Simulation summary

Task: estimate the HSE result for C₁₀H₁₀At₂N₂Pd in C2/m.
Answer: theoretical E_g^dir 2.363 eV

Task: estimate the GGA-PBEsol result for AuNi2InSn4 in P-3m1 (-1% biaxial strain in the (11-20) plane).
Answer: V/N 20.1 Å^3/atom

Task: estimate the GGA-PBEsol result for Sc₂Zr₆SO in Fm3̄m.
Answer: mean density of states in a window of roughly ±0.2 eV centred on E_F 0.718 states/eV per atom

Q: What does GGA-PBEsol give for Hg3TeSe2 in Cmc21 (-3% uniaxial strain along [001], other dimensions held)?
A: The strain energy per atom is 7.071 meV atom⁻¹ and the stress along the uniaxial loading direction (positive for tension) is -2.469 GPa.

Q: What does rigid-ion Morse (force field) give for SnGeSi₂O₈ in Pm?
A: The V/N is 9.5 Å^3/atom.

Task: estimate the HSE result for Mo₃Ru₃Ga₂ in R3m (+2% isotropic strain within the (0001) plane).
Answer: V/N 14.6 Å^3/atom

Task: estimate the r²SCAN+D3(BJ) result for ScAuP₂Se₆ in P3̄1c.
Answer: density ρ 5.385 g/cm³, average nearest-neighbor distance ⟨d_NN⟩ 2.310 Å, lattice parameter a 6.435 Å, unit-cell parameter c 13.37 Å and average distance from the Au site to its 6 nearest neighbors 2.876 Å

Task: estimate the SevenNet-l3i5+D3(BJ) (machine-learned potential) result for Hf₄SnS₉Se in P3m1.
Answer: bulk modulus K 44 GPa

Q: What does v2-sregTM give for MgNi₅Al₂ in I4/mmm?
A: The mean density of states in a window of roughly ±0.2 eV centred on E_F is 0.605 states/eV per atom.

Q: What does OFR2 give for TaTi₃C₂Si₂ in Pmm2 (pressure: 9 GPa) (remark: doubtful: the average over energy may be far from the value at the Fermi level itself, and can even change the other way)?
A: The mean density of states in a window of roughly ±0.2 eV centred on E_F is 0.504 states/eV per atom.

Task: estimate the M08-HX result for Mg3Cd3S4Se2 in P3m1 (-1.5% biaxial strain in the (0001) plane).
Answer: theoretical E_g^dir 4.478 eV

Task: estimate the PBEsol+D3 result for C₂H₉N₄Te₄P in Cc.
Answer: hole eff. mass (directional harmonic avg.) 0.994 m_e

Q: What does r²SCAN-L give for Cd₃SnTe₄ in Pm3̄m ([110], [001] shear strain component = +2.25%)?
A: The mean density of states in a window of roughly ±0.2 eV centred on E_F is 0.185 states/eV per atom, the strain energy per atom is 0.878 meV atom⁻¹ and the shear stress σ_s is 0.439 GPa.

Q: What does HSEsol give for PbCrF₆ in R3̄m?
A: The largest local magnetic moment (spin contribution) is 2.014 μ_B.

Task: estimate the GGA-PBEsol result for LaYScAlO₆ in R3 ([112̄0] axis strained by -1.5%, remaining dimensions unchanged).
Answer: theoretical VBM–CBM gap 4.37 eV

Task: estimate the GGA-PBEsol result for C15 NbCo₂ (uniaxial [111] strain of -3.6%).
Answer: V/N 12.1 Å^3/atom
Experimentally, unstrained NbCo2 (Fd-3m) has a volume of 12.95 Å³/atom (diffraction).

Task: estimate the optB88-vdW result for VZr₃Se₅Te₃ in P3m1 (lattice parameters set to VPt₃Se₅Te₃ values).
Answer: magnetic moment per atom 0.11 μ_B/atom

Q: What does HSE06+D3 give for C₆H₆S₆ in P2₁/c (uniaxial [010] strain of +2.4%)?
A: The effective mass of electrons is 1.59 m_e.

Task: estimate the SCAN result for Y₈P₄TeSe₃ in Imm2 (pressure: 2 GPa).
Answer: mean density of states in a window of roughly ±0.4 eV centred on E_F 0.347 states/eV per atom

Q: What does HSE give for LiLuO₂ in I4₁/amd (-0.75% isotropic strain within the (110) plane)?
A: The theoretical E_g^dir is 5.813 eV.

Task: estimate the GGA-PBEsol result for HgSnSTe in P2₁/m.
Answer: density ρ 7.645 g/cm³, average nearest-neighbor distance ⟨d_NN⟩ 2.767 Å, lattice parameter a 6.871 Å, lattice parameter b 4.134 Å, unit-cell parameter c 7.893 Å and lattice angle β of the conventional cell 111.9 deg

Q: What does r²SCAN give for Ti₈SnGeN₄O₂ in Imm2 (-1.2% isotropic strain within the (001) plane)?
A: The largest O–ligand distance in the first coordination shell is 2.253 Å and the ε_⊥ (normal to the (001) plane) is 0.882 %.

Task: estimate the r²SCAN result for MgAg₂Zn in P4/mmm (remark: doubtful).
Answer: average v_F 12.96 10⁵ m/s

Task: estimate the r²SCAN result for Pb₃Sn₃SSe₅ in P3m1 (remark: doubtful: the gap is so narrow that the bands may be inverted).
Answer: hole eff. mass (directional harmonic avg.) 0.142 m_e

Q: What does GGA-PBEsol give for Hf2MnNi3 in R-3m (spins parallel)?
A: The magnetic moment per atom is 0.41 μ_B/atom.

Q: What does vdW-DF2 give for BaMg3O4 in Cmmm?
A: The effective mass of electrons is 0.27 m_e.

Task: estimate the revTPSS result for Ca₂CoPt₃ in R3̄m (remark: not the ground state).
Answer: mean density of states in a window of roughly ±0.2 eV centred on E_F 0.579 states/eV per atom, spin polarization near the Fermi level 3.59 % and largest local magnetic moment (spin contribution) 1.687 μ_B

Q: What does GGA-PBEsol give for BaLaN in P4/nmm?
A: The ΔH_f is -0.82 eV/atom.

Task: estimate the LDA result for Nb₅W₄Co in P4/mmm (remark: not the ground state; doubtful).
Answer: mean density of states in a window of roughly ±0.2 eV centred on E_F 0.814 states/eV per atom

Task: estimate the r²SCAN result for zinc-blende BeTe (uniaxial [110] strain of -1.2%).
Answer: hole eff. mass (directional harmonic avg.) 0.293 m_e, strain energy per atom 1.122 meV atom⁻¹ and stress along the uniaxial loading direction (positive for tension) -1.337 GPa

Q: What does GGA-PBEsol give for Zn₃Se₂Te in I4̄m2?
A: The bulk modulus K is 59 GPa.

Task: estimate the r²SCAN result for LaY₅Sb₆ in C2/m.
Answer: V/N 30.8 Å^3/atom